Simulation summary

- Ca4Cu3Al (Pmm2, no. 25): DFT (r2SCAN) D_calc 3.15 g/cm³, E_compound − E_competing phases 55 meV atom⁻¹, energy of cohesion 3.07 eV atom⁻¹, DOS(EF) 0.62 per eV per atom
- Heusler Pd2TiSn: DFT (r2SCAN) computed energy band gap 0.00 eV
- Ta2V3Si (P63/mmc, no. 194), (20-23) surface: DFT (r2SCAN) surface energy σ 2.85 J m-2
- Ag8NiSn3Te4S8 (Cm, no. 8), (021) surface: r²SCAN+rVV10 surface energy σ 0.43 J m-2
- Tl2Zn3F8 (R-3m, no. 166): r²SCAN+rVV10 D_calc 6.02 g/cm³, E_compound − E_competing phases 70 meV atom⁻¹, energy of cohesion 3.66 eV atom⁻¹
- MnF3 (R-3c, no. 167): DFT (r2SCAN) enthalpy of formation -2.84 eV atom⁻¹; vs observed: MnF3 (C2/c): formation enthalpy = -1071 kJ/mol (298.15 K)
- Ru5ZnSn4 (P4/mmm, no. 123): DFT (r2SCAN) bulk modulus K 194 GPa
- Ti3GeC2 (P63/mmc): DFT (r2SCAN) bulk modulus K 188 GPa; vs observed: bulk modulus = 197 GPa (powder, diamond-anvil X-ray diffraction)
- Ba2In5As5 (Pnma): r²SCAN+rVV10 V/N 28.3 Å³/atom; vs observed: volume = 28.03 Å³/atom (293 K, diffraction)
- V15AsP64 (C2): hybrid DFT (HSE06) computed energy band gap 0.00 eV
- Mg3Se2S (Cc, no. 9): a hybrid's calculation of manganese's light (HSE06 ΔSCF on r²SCAN+U's structure, scaled to measurement) Eem(Mn²⁺) 2.235 eV
- rock-salt HfC (Fm-3m), no spin: DFT (r2SCAN) D_calc 12.66 g/cm³, energy of cohesion 8.12 eV atom⁻¹, DOS(EF) 0.114 per eV per atom; vs observed: HfC (Fm-3m): cohesive energy = 380 kcal/mol; HfC (fcc, Fm-3m): density = 12.67 g/cm³